Calculated properties

At the rev-vdW-DF2 level, a monoclinic Sn2Ge4Se3Te3(010) slab in Cm (6.3 Å slab) shows an ionization potential (IP) of 4.89 eV. At the r2SCAN meta-GGA level, monoclinic Sc3InO6 in Pc shows an avg. distance from In to its 6 NNs of 2.205 Å and an avg. distance from Sc to its 6 NNs of 2.140 Å. According to GGA-PBE, a monoclinic PdNiSi2(010) slab in P2_1/m (3.4 Å slab) has a mean distance to the closest neighbouring atom of 2.229 Å, a distance between the top and bottom atomic planes of the slab of 1.506 Å and a separation of the closest pair of atoms of 2.187 Å. At the SCAN level, trigonal VMo3N4 in P-3m1 (ε_biaxial = -1%, strain plane (0001)) shows a density of electronic states g(E) within roughly 0.4 eV on either side of the Fermi level of 0.379 states/eV per atom. At the HSE06@PBE level, the (100) surface of HfSnO4 in P21/m (11.3 Å film) shows a CBM depth below vacuum of 4.44 eV. In experiments on bulk KSrCO3F (P-6m2), the optical gap is 6.36 eV (single crystal, UV transmission cut-off wavelength). According to HSE06@PBE, a hexagonal KSrCO3F(11-20) slab in P-6m2 (13.1 Å slab) has a calculated band gap E_g of 5.33 eV. According to GGA-PBEsol, trigonal RbLi2Au3 in P-3m1 (remark: doubtful: it includes the strain energy of another functional's geometry) has a ΔH_mix relative to RbAu (Pm-3m) and LiAu (Pm-3m) of 74.45 meV per atom. At the GGA-PBE level, a tetragonal MgCdS2(110) slab in P4/mmm (13.3 Å slab) shows an ionization potential (IP) of 4.76 eV. According to DFT-LDA, the (110) surface of RuTi in Pm-3m (6.4 Å film) has a density of electronic states g(E) within roughly 0.2 eV on either side of the Fermi level of 0.730 states/eV per atom. At the PET-OMat-S (machine-learned potential) level, tetragonal In3P2As in I-4m2 shows an isotropic shear modulus μ (Hill approximation) of 29.05 GPa, a Hill Young's modulus E_H of 73.90 GPa, an elastic stiffness constant C11 of 99.34 GPa, an elastic stiffness constant C12 of 21.62 GPa, an elastic stiffness constant C13 of 41.22 GPa and an elastic stiffness constant C33 of 78.94 GPa. At the MACE-MPA-0 (machine-learned potential) level, a rock-salt PbTe(001) slab in Fm-3m (16.1 Å slab) shows a surface energy γ of 0.16 J/m^2. At the RPBE level, an isolated sheet of CdI2-type FeBr2 (layer number N = 1) (remark: doubtful: it includes the strain energy of another functional's geometry) shows an E_f of -0.46 eV atom⁻¹. At the GGA-PBEsol level, an orthorhombic SnPb2Se2Te(100) slab in Immm (6.5 Å slab) shows a mean distance to the closest neighbouring atom of 2.936 Å, a distance between the top and bottom atomic planes of the slab of 4.584 Å and a separation of the closest pair of atoms of 2.833 Å. At the GGA-PBEsol level, rhombohedral CaAlBSnO6 in R3 shows a calculated density of 4.113 g/cm^3, a mean distance to the closest neighbouring atom of 1.682 Å, a cell parameter a of 5.054 Å, a cell length c of 16.02 Å, an avg. distance from B to its 3 NNs of 1.414 Å and an avg. distance from Al to its 3 NNs of 1.731 Å. According to GGA-PBEsol, a bismuth substitutional on silicon in orthorhombic PtPdGeSi in Pmn2_1 (with 12.5% bismuth) has a cell parameter a of 3.609 Å, a b of 5.743 Å, a cell length c of 6.135 Å, a mean dopant–neighbour distance over the 8 closest atoms of 2.813 Å and a volumetric strain based on volume per atom of 3.337 %. At the GGA-PBEsol level, ZnCdRh4O8 in F-43m (remark: doubtful) shows a hole effective mass (harmonic mean over directions) of 2.121 m₀.